DFT results

- monoclinic PtS₄Sn (space group P2/m): PET-MAD-S 1.6+D3(BJ) (machine-learned potential) volume 21 A^3/atom
- tetragonal molybdenum trioxide (space group P4/nmm): PET-OMat-S (machine-learned potential) volume 15 A^3/atom; vs expt.: MoO3 (Pnma): volume 12.69 Å³/atom (diffraction)
- orthorhombic ordered Al₀.₇₅Ga₀.₂₅P₀.₇₅As₀.₂₅ (space group Amm2): PBEsol volume 21 A^3/atom
- monoclinic ordered MgSn₁.₅Ge₁.₅O₄ (space group Pm): PBEsol volume 14 A^3/atom
- orthorhombic B₃NP₂ (space group Cmc2₁): PET-OMat-S (machine-learned potential) volume 10 A^3/atom
- orthorhombic zinc silicate (space group Pbam): rigid-ion Morse (force field) volume 9 A^3/atom; vs expt.: Zn2SiO4 (R-3): volume 12.46 Å³/atom (diffraction)
- monoclinic N₆Sc₅Y (space group P2/m): PBEsol volume 12 A^3/atom
- tetragonal CeHfN₂ (space group P4/mmm): MACE-MPA-0 (machine-learned potential) volume 14 A^3/atom
- InGaPSb (space group R3m): PBE volume 28 A^3/atom
- rock salt scandium nitride: r2SCAN volume 11 A^3/atom; vs expt.: volume 10.94 Å³/atom (diffraction)
- tetragonal Al₅V₂ (space group P4/mbm): PBEsol volume 16 A^3/atom
- 1T-tin disulfide: MACE-MPA-0+D3(BJ) (machine-learned potential) volume 22 A^3/atom
- ZrSiN2O (space group Cm): LDA volume 14 A^3/atom
- monoclinic ordered Al₀.₈Ga₀.₂As (space group Cm): PBEsol volume 23 A^3/atom
- orthorhombic ordered Mg₀.₂₅Zn₀.₇₅O (space group Amm2): PBEsol volume 12 A^3/atom
- CsPbBr2Cl (space group P4/mmm): PET-OMat-S+D3(BJ) (machine-learned potential) volume 40 A^3/atom
- monoclinic Hf₄PtS₈Se₂ (space group Cm): PET-MAD-S 1.6+D3(BJ) (machine-learned potential) volume 22 A^3/atom
- rhombohedral CaO₆RuScSr (space group R3): PBE volume 13 A^3/atom
- monoclinic ordered Ti₀.₅Zr₀.₅O₂ (space group Pc): PET-MAD-S 1.6 (machine-learned potential) volume 11 A^3/atom
- orthorhombic B₃Mo₃Ni (space group Cmcm): PBEsol volume 10 A^3/atom
- elpasolite AlH₆K₂Na: r2SCAN volume 13 A^3/atom
- InGaAl2P4 (space group P1): GFN1-xTB (tight binding) volume 23 A^3/atom
- hexagonal Ge₃La₃Sc (space group P6̄m2): r2SCAN volume 29 A^3/atom
- MnReS4 (space group P-1): MACE-MPA-0+D3(BJ) (machine-learned potential) volume 18 A^3/atom
- rhombohedral silver bifluoride (space group R3̄m): SevenNet-l3i5 (machine-learned potential) volume 15 A^3/atom
- zinc blende Si₀.₅Ge₀.₅: GFN1-xTB (tight binding) volume 23 A^3/atom
- trigonal CuILuN (space group P3m1): PBE+D3(BJ) volume 20 A^3/atom
- Ta2O5 (space group Pmmn): PBEsol volume 14 A^3/atom; vs expt.: Ta2O5 (Pmmm): volume 12.73 Å³/atom (diffraction)
- rock salt yttrium phosphide: PET-OMat-S (machine-learned potential) volume 23 A^3/atom; vs expt.: volume 22.69 Å³/atom (diffraction)
- orthorhombic calcium disilicide (space group Fddd): PET-OMAD-S (machine-learned potential) volume 20 A^3/atom; vs expt.: CaSi2 (P-3m1): volume 22.25 Å³/atom (diffraction)
- trigonal CoFeNi (space group P3m1): PET-OMat-S (machine-learned potential) volume 11 A^3/atom
- tetragonal Fe₂MgO₃ (space group I4/mmm): PBEsol volume 9 A^3/atom